| compound | space group | system | experiment | functional | remark | result |
|---|---|---|---|---|---|---|
| IrCoSi | P4/nmm | - | - | r2SCAN | - | elastic constant C33 514.5 GPa; elastic constant C44 77.42 GPa; Poisson's ratio (Hill average) 0.338; longitudinal speed of sound in a polycrystal 5.668 km/s; transverse speed of sound in a polycrystal 2.804 km/s; elastic Debye temperature 407.1 K |
| rhombohedral iridium trifluoride | R-3c | - | - | optB88-vdW | - | hole mass (harmonic mean over directions) 2.176 m_e |
| rhombohedral phosphorus | R-3m | +2.4% uniaxial strain along [0001] | unstrained P (Cmce): volume 19.03 Å³/atom (293 K, diffraction) | HSE06+D3 | - | volume 29.1 Å³ per atom |
| tetragonal CuIn<sub>3</sub>P<sub>2</sub>Te<sub>2</sub> | P-4m2 | - | - | vdW-DF3-opt1 | doubtful: it includes the strain energy of another functional's geometry | formation energy -0.19 eV per atom |
| tetragonal Ni<sub>5</sub>Au | P4/mmm | - | - | r²SCAN+SOC | - | density of states within about 0.2 eV of the Fermi level 1.252 states/eV per atom; largest spin moment on one atom 0.756 μB; largest orbital moment on one atom, in size 0.066 μB |
| rhombohedral CoAu<sub>6</sub> | R-3m | - | - | PBEsol | - | volume 16.2 Å³ per atom |
| orthorhombic Zr<sub>3</sub>Ti<sub>2</sub>Si<sub>3</sub> | Cmcm | +0.5% biaxial strain in the (100) plane | - | r2SCAN | - | longest distance from Zr to its first shell of neighbours 3.088 Å |
| tetragonal Ta<sub>3</sub>Ni<sub>4</sub> | I4/mmm | - | - | PBEsol | without LO-TO splitting | highest zone-center phonon frequency 247 cm⁻¹ |